Computed values

LiTaNb2O8 (P-1) by r2SCAN -> average volume per atom 11.5 Å^3/atom
LaAg2Si2 (I4/mmm) by LDA -> average volume per atom 18.6 Å^3/atom [experiment: volume 19.63 Å³/atom (diffraction)]
Ta2Pt (I4/mcm) by mBEEF -> average volume per atom 17.0 Å^3/atom
Cu2ZrF8 (I422, No. 97) by SevenNet-l3i5 (machine-learned potential) -> average volume per atom 13.7 Å^3/atom
ordered Zn0.2Cd0.8Se0.4S0.6 (C2, No. 5) by PET-MAD-S 1.6 (machine-learned potential) -> average volume per atom 25.4 Å^3/atom
Mg3HfTi2N6 (C2/m, No. 12) by PBEsol -> average volume per atom 10.2 Å^3/atom
Hf2FePtSb2 (I-42d, No. 122) by PBEsol -> average volume per atom 19.5 Å^3/atom
AgGaS2O8 (C2/m) by r2SCAN -> average volume per atom 12.3 Å^3/atom
NaBa4Ta3O12 (Im-3m, No. 229) by MACE-MPA-0 (machine-learned potential) -> average volume per atom 14.7 Å^3/atom
Sc2Nb2Fe2Si3Ge (Cm) by r2SCAN+rVV10 -> average volume per atom 15.3 Å^3/atom
ordered AgSbSe2.5S0.5 (Cm, No. 8) by AM05 -> average volume per atom 27.3 Å^3/atom
Sc2CoAs (Amm2) by HSE06 -> average volume per atom 17.2 Å^3/atom
Ca2NBr (R-3m, No. 166) by r2SCAN -> average volume per atom 20.5 Å^3/atom
Au2SbTe (R-3m, No. 166) by r2SCAN -> average volume per atom 23.6 Å^3/atom
CeAgSi2 (Cmcm, No. 63) by PBEsol -> average volume per atom 18.7 Å^3/atom
ordered In0.75Al0.25P0.5Sb0.25As0.25 (Cm, No. 8) by LDA -> average volume per atom 26.2 Å^3/atom
SnGe2Te6 (C2/c, No. 15) by PBEsol -> average volume per atom 30.8 Å^3/atom
Fr2PtH2 (I4/mmm, No. 139) by PBEsol -> average volume per atom 26.0 Å^3/atom
Nb2Cu (I4/mcm, No. 140) by PET-MAD-S 1.6 (machine-learned potential) -> average volume per atom 16.0 Å^3/atom
GaBiO4 (Cmmm, No. 65) by MACE-MPA-0 (machine-learned potential) -> average volume per atom 12.4 Å^3/atom
Fe2Sb3 (R-3c, No. 167) by PBEsol -> average volume per atom 18.7 Å^3/atom
AgAlS2 (Fdd2) by HSE06 -> average volume per atom 21.4 Å^3/atom [experiment: AgAlS2 (P3m1): volume 18.14 Å³/atom (diffraction)]
La2Co2BC3 (P1, No. 1) by MACE-MPA-0 (machine-learned potential) -> average volume per atom 13.8 Å^3/atom
CaC2N2S2 (C2/c, No. 15) by PBEsol+D3(BJ) -> average volume per atom 16.0 Å^3/atom [experiment: volume 17.37 Å³/atom (diffraction)]
ordered CaPdAs0.75P0.25 (Fmm2, No. 42) by PET-OMat-S (machine-learned potential) -> average volume per atom 21.5 Å^3/atom
InGa2Al3SbP5 (R3, No. 146) by r2SCAN -> average volume per atom 22.5 Å^3/atom
Ti4Ru3Cu (Fmmm, No. 69) by r2SCAN -> average volume per atom 14.4 Å^3/atom
BaCaZn (I4mm, No. 107) by r2SCAN -> average volume per atom 36.3 Å^3/atom
ordered LaAlSi0.5Ge0.5O5 (C2, No. 5) by PBEsol+D3 -> average volume per atom 11.6 Å^3/atom
ordered In0.5Ga1.5NSb (Cm, No. 8) by PBEsol -> average volume per atom 19.5 Å^3/atom
Ag2BaFeV2O8 (P-3m1) by PBEsol -> average volume per atom 13.3 Å^3/atom
Mg4Cu5Zn (P4/mmm) by PBEsol -> average volume per atom 14.4 Å^3/atom